Mo3Co3Ge2Si2 (space group Pm)
functional: PBEsol
ΔHf: -0.22 eV per atom

FeSi-type ruthenium monosilicide (space group P2_13), neutral silicon vacancy (VSi), 32-atom cell, Si-rich
functional: PET-OMAD-S (machine-learned potential)
formation enthalpy: 3.18 eV

(0001)-oriented β-germanium nitride surface (space group P6_3/m), 7.8 Å film
functional: HSE06@PBE
IP: 6.80 eV

(0001)-oriented ilmenite-type lithium niobate surface, 18.9 Å film
functional: LDA
calculated minimum direct band gap: 3.934 eV
observed: bulk LiNbO3 (R3c): smallest direct gap = 4.3 eV (single crystal, 298 K, direct transition)

O6Si2Sn (space group C2)
functional: PBE
atomic volume: 14.9 Å³ per atom

(10-10)-oriented AgAu surface (space group R-3m), 5.1 Å film
functional: PBE
work function φ: 4.73 eV

(10-10)-oriented platinum diantimonide surface (space group P-3m1), 13.8 Å film
functional: PBE+D3(BJ)-ATM+SOC
remark: doubtful: it includes the strain energy of another functional's geometry
surface energy per unit area: 0.97 J/m2

AlCu2GaO4 (space group Pnnm)
functional: PBE
electron band mass: 0.56 m_0

chalcopyrite zinc germanium phosphide, neutral antisite germanium on the zinc sublattice (GeZn), 32-atom cell, from the pure elements
functional: r2SCAN
remark: doubtful
formation enthalpy: 2.61 eV

Ti2WMoSi4 (space group Pmm2)
functional: PW91
remark: doubtful: it includes the strain energy of another functional's geometry
ΔHf: -0.32 eV per atom

Ge2S5Sc2 (space group P-3m1), nanosheet, 1 layer
functional: LDA
IP: 6.29 eV

lead(II) oxide (space group P4/nmm), nanosheet, 4 layers
functional: HSE06@PBE
calculated minimum direct band gap: 2.944 eV
observed: bulk PbO (P4/nmm): smallest direct gap = 2.84 eV (300 K, optical absorption)

Al4Te2SeS, sheet
functional: PBEsol
remark: doubtful
E_vac − E_CBM: 3.84 eV

CGe2Si2Sn (space group P3m1), bismuth replacing germanium (BiGe) (3-fold site), under -2% of biaxial strain in the (0001) plane (on the ordered crystal's own axes), 1 in 8
functional: r2SCAN
substitution energy E_sub: 2.24 eV

Cd4Te3Se (space group P-43m)
functional: MACE-MPA-0 (machine-learned potential)
G_Hill: 11.86 GPa
Young's modulus E in the Hill approximation: 31.88 GPa
mixing energy relative to CdTe and CdSe in the F-43m structure: 10.94 meV atom⁻¹
νH: 0.344
vL (polycrystal): 3.041 km s⁻¹
transverse acoustic velocity vT in polycrystalline form: 1.482 km s⁻¹

TiGeSi (space group Fdd2), (100) surface, 4.9 Å film
functional: PBEsol
N(E) within ~0.2 eV of EF: 0.501 states/eV per atom

AlGaTe2 (space group P3m1)
functional: HSE06@PBE
calculated VBM–CBM gap: 0.92 eV

Al3C3Sc (space group P6_3/mmc), neutral carbon vacancy (VC) (5-fold site), 42-atom cell, from the pure elements
functional: r2SCAN
remark: doubtful
formation enthalpy: 3.37 eV

willemite-II silicon nitride (space group I-43d), neutral nitrogen interstitial (N_i), 28-atom cell
functional: PBE
total spin moment ms of the cell: 1 μ_B
largest local magnetic moment (spin contribution): 0.181 μ_B

Ga4PSb3 (space group P-43m)
functional: PBE
lattice constant a: 6.037 Å

kalsilite (AlKO4Si) (space group P6_3), antimony replacing silicon (SbSi), 1 in 6
functional: r2SCAN
remark: doubtful
substitution energy E_sub: 6.86 eV

NaBaP (space group P-62m), (10-10) surface, 13.6 Å film
functional: B3LYP
E_vac − E_CBM: 1.31 eV

thortveitite-type indium germanate
functional: PBE
calculated VBM–CBM gap: 1.76 eV
observed: band gap = 4.43 eV

(11-20)-oriented Ag2As2Ce surface (space group P-3m1), 6.5 Å film
functional: PBE
remark: doubtful: the gap is so narrow that the bands may be crossed or inverted
calculated VBM–CBM gap: 0.11 eV

GaIn3Se2Te2 (space group P3m1)
functional: LDA
calculated HOMO-LUMO gap: 0.140 eV

tantalum nitride, thin film exposing the (10-10) face, about 8 Å thick, with V for the outermost Ta
functional: r2SCAN
magnetic moment per atom: 0.31 μB/atom

lithium hydrosulfide (space group Pcca), neutral sulfur vacancy (VS) (site 2 of 2), 48-atom cell
functional: HSE06
calculated largest eigenvalue gap in the neighborhood of the Fermi level: 4.842 eV
calculated HOMO-LUMO gap: 4.842 eV

(11-20)-oriented AgAlCu surface (space group R3m), 5.7 Å film
functional: PBE
surface energy per unit area: 0.99 J/m2

C2MoNb (space group P-3m1), tantalum replacing niobium (TaNb), 25% Ta
functional: LDA
N(E) within ~0.4 eV of EF: 0.625 states/eV per atom

Ga2AlAsSb2 (space group Imm2)
functional: PBEsol
lattice constant a: 4.234 Å
b: 4.239 Å
c-axis lattice parameter: 17.85 Å

Ge (space group P-3m1), neutral H interstitial, 36-atom cell, from the pure elements
functional: LDA
remark: doubtful: it includes the strain energy of another functional's geometry
formation enthalpy: 0.85 eV

(11-20)-oriented AgBrClNa surface (space group R3m), 6.1 Å film
functional: LDA
calculated minimum direct band gap: 2.609 eV